Calculations on a bismuth-on-selenium substitution in CsCuCdSe2 (Cmme) (1 of 12 replaced) with HSE06 hybrid DFT yield a calculated widest gap in the density of states around EF of 1.609 eV and a calculated energy separation between the highest filled and lowest empty states of 0.000 eV.
Calculations on a magnesium-on-tin substitution in Sn2TiO4 (P4_2/mbc) (1 of 8 replaced) with HSEsol yield a calculated widest gap in the density of states around EF of 2.005 eV and a calculated energy separation between the highest filled and lowest empty states of 2.005 eV. Measurements on Sn2TiO4 (P42/mbc) find an optical gap of 1.5 eV (roughly, the onset of the photovoltage, at an unstated temperature, by surface photovoltage spectroscopy, on a powder).
With r2SCAN meta-GGA, we obtain for a thallium-on-cadmium substitution (site 1 of 5) in ordered CdS0.2Te0.8 (Cm) (1 of 15 replaced) a calculated widest gap in the density of states around EF of 0.521 eV and a calculated energy separation between the highest filled and lowest empty states of 0.000 eV.
Calculations on a lanthanum-on-zirconium substitution in zirconium tungstate (ZrW2O8) (Pmn2_1) (1 of 4 replaced) with r²SCANh yield a calculated widest gap in the density of states around EF of 4.041 eV, a calculated energy separation between the highest filled and lowest empty states of 0.343 eV, a net μ_spin per cell of 1 Bohr magnetons and a maximum site-projected spin moment of 0.271 Bohr magnetons. In experiments on undoped ZrW2O8 (P213), the band gap is 4.0 eV.
With HSE06 hybrid DFT, we obtain for a neutral indium antisite on the arsenic site (site 2 of 3) in ordered In0.2Al0.8As0.6Sb0.4 (Cm) (calculated in a cell of 30 atoms) (remark: doubtful) a calculated widest gap in the density of states around EF of 0.793 eV, a net μ_spin per cell of 0.500 Bohr magnetons and a maximum site-projected spin moment of 0.087 Bohr magnetons.
With HSE06 hybrid DFT, we obtain for a neutral Te vacancy (next to 5 Pb and 1 Sr) in SrPb3Te4 (Cmmm) (32-atom cell) a calculated widest gap in the density of states around EF of 0.706 eV and a calculated energy separation between the highest filled and lowest empty states of 0.706 eV.
With DD-r²SCANH, we obtain for a neutral vacancy on the selenium sublattice (next to 4 Mg) in ordered Mg0.4Zn0.6S0.2Se0.8 (R3m) (calculated in a cell of 40 atoms) a calculated widest gap in the density of states around EF of 2.492 eV and a calculated energy separation between the highest filled and lowest empty states of 2.492 eV.
Calculations on Rb2ZrClBr5 (I4mm) with r2SCAN meta-GGA yield a calculated widest gap in the density of states around EF of 3.093 eV and a calculated energy separation between the highest filled and lowest empty states of 3.093 eV.
Calculations on a neutral zinc antisite on the tungsten site (site 1 of 3) in ordered Mg0.25Zn0.75WO4 (P2) (calculated in a cell of 24 atoms) with M08-HX (remark: doubtful) yield a calculated widest gap in the density of states around EF of 3.430 eV.
Calculations on O substituting for N in Li7AuN2 (Cmmm) (1 in 12) with mBEEF yield a calculated widest gap in the density of states around EF of 0.204 eV and a calculated energy separation between the highest filled and lowest empty states of 0.000 eV.
With r2SCAN meta-GGA, we obtain for Na2TaBiO6 (R3) a calculated widest gap in the density of states around EF of 1.785 eV and a calculated energy separation between the highest filled and lowest empty states of 1.785 eV.
With HSE06 hybrid DFT, we obtain for Sr2SiS4 (Ama2) a calculated widest gap in the density of states around EF of 4.438 eV and a calculated energy separation between the highest filled and lowest empty states of 4.438 eV. In experiments on Sr2SiS4 (monoclinic P21/m), the band gap is 4.35 eV (powder, diffuse reflectance).
Calculations on In5GaAs3Sb3 (Cm) with HSE06 hybrid DFT yield a calculated widest gap in the density of states around EF of 0.208 eV and a calculated energy separation between the highest filled and lowest empty states of 0.208 eV.
With revTPSS, we obtain for an arsenic-on-boron substitution in c-boron nitride (1 of 27 replaced) a calculated widest gap in the density of states around EF of 3.558 eV and a calculated energy separation between the highest filled and lowest empty states of 0.000 eV. Experimentally, undoped BN (zincblende, F-43m) has a band gap of 6.4 eV (300 K, indirect).
Calculations on Ba substituting for La in LaGe2TaO8 (I-4) (1 in 4) with HSE06 hybrid DFT (remark: doubtful: the run may have ended in a false, metastable or unconverged electronic or spin state) yield a calculated widest gap in the density of states around EF of 3.222 eV and a calculated energy separation between the highest filled and lowest empty states of 0.000 eV.
Calculations on an arsenic-on-sulfur substitution in GaSF (Pnnm) (1 of 8 replaced) with GW (G0W0 from r²SCAN) yield a calculated widest gap in the density of states around EF of 2.524 eV and a calculated energy separation between the highest filled and lowest empty states of 2.524 eV.
Calculations on InSiTe3 (P-31m) with rev-vdW-DF2 yield a calculated widest gap in the density of states around EF of 0.240 eV and a calculated energy separation between the highest filled and lowest empty states of 0.240 eV.
With r2SCAN meta-GGA, we obtain for LiCd2GaS4 (I-42m) a calculated widest gap in the density of states around EF of 2.503 eV and a calculated energy separation between the highest filled and lowest empty states of 2.503 eV.
Calculations on a scandium-on-gallium substitution in cubic spinel zinc gallium oxide (1 of 8 replaced) with HSE06 hybrid DFT yield a calculated widest gap in the density of states around EF of 4.400 eV and a calculated energy separation between the highest filled and lowest empty states of 4.400 eV.
Calculations on an aluminum-on-thallium substitution in Li2AgTlCl6 (R3) (1 of 4 replaced) with DD-PBE0 yield a calculated widest gap in the density of states around EF of 3.557 eV and a calculated energy separation between the highest filled and lowest empty states of 3.557 eV.
Calculations on S substituting for O (site 2 of 5) in La2BiO5 (C2) (1 in 20) with r²SCAN+D4 (remark: doubtful) yield a calculated widest gap in the density of states around EF of 0.915 eV.
With HSE06 hybrid DFT, we obtain for MgCdHgS3 (Cm) a calculated widest gap in the density of states around EF of 2.009 eV and a calculated energy separation between the highest filled and lowest empty states of 2.009 eV.
Calculations on a silver-on-platinum substitution in LiLaPtSn (F-43m) (1 of 8 replaced) with DFT (PBEsol) yield a calculated widest gap in the density of states around EF of 0.589 eV and a calculated energy separation between the highest filled and lowest empty states of 0.000 eV.
Calculations on a neutral vacancy on the nitrogen sublattice (site 5 of 6) in K2CdN12 (C2/m) (calculated in a cell of 45 atoms) with DD-r²SCANH (remark: doubtful) yield a calculated widest gap in the density of states around EF of 3.323 eV.
Calculations on a silicon-on-oxygen substitution in NaCl-type barium monoxide (1 of 27 replaced) with r2SCAN meta-GGA yield a calculated widest gap in the density of states around EF of 0.905 eV and a calculated energy separation between the highest filled and lowest empty states of 0.000 eV. Measurements on undoped BaO (Fm-3m) find a band gap of 3.9 eV.
With HSE06 hybrid DFT, we obtain for a neutral tellurium antisite on the selenium site in a sheet of ZrSeTe (calculated in a cell of 48 atoms) a calculated widest gap in the density of states around EF of 0.386 eV and a calculated energy separation between the highest filled and lowest empty states of 0.386 eV.
With HSE06 hybrid DFT, we obtain for a titanium-on-scandium substitution (site 2 of 3) in ordered Sc0.75In0.25N (Pmmn) (1 of 12 replaced) (remark: doubtful: a missing or small moment may come from starting with too little spin, or none) a calculated widest gap in the density of states around EF of 1.271 eV and a calculated energy separation between the highest filled and lowest empty states of 0.000 eV.
With DD-RSH-CAM, we obtain for a cobalt-on-silver substitution in chalcopyrite silver gallium diselenide (I-42d) (1 of 8 replaced) (remark: doubtful: the moment doesn't fit the electron count, so bands are partly filled on this k-mesh) a calculated widest gap in the density of states around EF of 1.456 eV, a calculated energy separation between the highest filled and lowest empty states of 0.000 eV, a net μ_spin per cell of 2.5 Bohr magnetons and a maximum site-projected spin moment of 2.702 Bohr magnetons. In experiments on undoped AgGaSe2 (I-42d), the band gap is 1.8 eV.
Calculations on an arsenic-on-sulfur substitution in Be2Zn3SSe4 (I-4m2) (1 of 5 replaced) with r2SCAN meta-GGA yield a calculated widest gap in the density of states around EF of 1.861 eV and a calculated energy separation between the highest filled and lowest empty states of 0.303 eV.
Calculations on K3OI (Pm-3m) with HLE16 yield a calculated widest gap in the density of states around EF of 2.867 eV and a calculated energy separation between the highest filled and lowest empty states of 2.867 eV.
With DFT (PBEsol), we obtain for an antimony-on-lead substitution (site 2 of 2) in lead titanium oxide (PbTiO3) (C2/c) (1 of 8 replaced) a calculated widest gap in the density of states around EF of 2.622 eV and a calculated energy separation between the highest filled and lowest empty states of 0.000 eV.
With r2SCAN meta-GGA, we obtain for In substituting for Cd in CdZnSeTe (Pmm2) (25% In) a calculated widest gap in the density of states around EF of 0.472 eV and a calculated energy separation between the highest filled and lowest empty states of 0.000 eV.